Within PBE+D3(BJ), BiSbS2 (#156) is found to have a formation energy of -0.29 eV/atom. Within PET-OMat-S+D3(BJ) (machine-learned potential), Sc4YAl2N7 (#160) is found to have a formation energy of -1.80 eV/atom. Pb2Si6C5Ge3 (#156) was studied in rev-vdW-DF2, where its formation energy equals 0.35 eV/atom. ScPdSn (#216) was studied in LDA, where its formation energy equals -0.88 eV/atom. CuGaAl (#47) was studied in PET-OMAD-S (machine-learned potential), where its formation energy equals -0.01 eV/atom. Within rVV10, GeBi2Sb2Te7 (P-3m1) is found to have a formation energy of -0.16 eV/atom. Within LAK, RuNiGe2 (#26) (remark: doubtful: it includes the strain energy of another functional's geometry) is found to have a formation energy of -0.21 eV/atom. Within LDA, ZrPtNi2Si4 (#6) (remark: doubtful: it includes the strain energy of another functional's geometry) is found to have a formation energy of -0.54 eV/atom. Within PBE, Li4NbO4 (#87) is found to have a formation energy of -2.19 eV/atom. TiTaN2 (#141) was studied in PBE, where its formation energy equals -1.32 eV/atom. Measurements on YZn2 (Imma) find a formation enthalpy of -143.8 kJ/mol (powder, 298 K, zinc vapour pressure by dew point). YZn2 (Fd-3m) was studied in LDA, where its formation energy equals -0.39 eV/atom. Within PET-OMAD-S (machine-learned potential), zinc-blende SiSn is found to have a formation energy of 0.14 eV/atom. Mn2SSe (#166) was studied in r2SCAN (remark: doubtful: it includes the strain energy of another functional's geometry), where its formation energy equals -0.97 eV/atom. Within r2SCAN, TaTi2C2Si (#187) is found to have a formation energy of -0.86 eV/atom. GaY2BN4 (#8) was studied in LDA (remark: doubtful: it includes the strain energy of another functional's geometry), where its formation energy equals -1.23 eV/atom. Zr2As3Se (P4mm) was studied in LDA (remark: doubtful: it includes the strain energy of another functional's geometry), where its formation energy equals -1.04 eV/atom. ErHo7FeCd3 (#186) was studied in PBE, where its formation energy equals -0.18 eV/atom. Within LDA, SnGe4SeTe4 (#8) is found to have a formation energy of -0.18 eV/atom. Within PBE, CdSiCS (#156) is found to have a formation energy of 0.09 eV/atom. Bi2Sb2Se3Te3 (#8) was studied in PBEsol+D3(BJ) (remark: doubtful: it includes the strain energy of another functional's geometry), where its formation energy equals -0.17 eV/atom. MnCoAs (P4/nmm) was studied in PET-OMat-S (machine-learned potential), where its formation energy equals -0.24 eV/atom. Within PBE, AlB2P2Sb (P3m1) is found to have a formation energy of 0.00 eV/atom. Within PET-MAD-S 1.6 (machine-learned potential), BiGaTe2H2 (#25) is found to have a formation energy of 0.20 eV/atom. TiWC (#156) was studied in optB88-vdW, where its formation energy equals -0.51 eV/atom. PbZrO3 (I4/m) was studied in LDA (remark: doubtful: it includes the strain energy of another functional's geometry), where its formation energy equals -2.71 eV/atom. Within PBE, Nb3Mn2Si (#227) is found to have a formation energy of -0.32 eV/atom. Within PBEsol, Ge2SbGaTe5 (#156) (remark: doubtful: it includes the strain energy of another functional's geometry) is found to have a formation energy of -0.15 eV/atom. Within MACE-MPA-0 (machine-learned potential), CdZnSi2O6 (#146) is found to have a formation energy of -2.19 eV/atom. Within MACE-MPA-0+D3(BJ) (machine-learned potential), Ga3ScO6 (#155) is found to have a formation energy of -2.47 eV/atom. When VPO5 (phase not stated) is measured, the formation enthalpy is -1658.5 kJ/mol (298 K). Within PBEsol, vanadyl phosphate (#12) is found to have a formation energy of -2.32 eV/atom. TaMo (I41/amd) was studied in LDA (remark: doubtful: it includes the strain energy of another functional's geometry), where its formation energy equals -0.07 eV/atom. When Fe4N (Pm-3m) is measured, the formation enthalpy is -10.46 kJ/mol. tetrairon nitride (#221) was studied in MACE-MPA-0 (machine-learned potential), where its formation energy equals -0.06 eV/atom.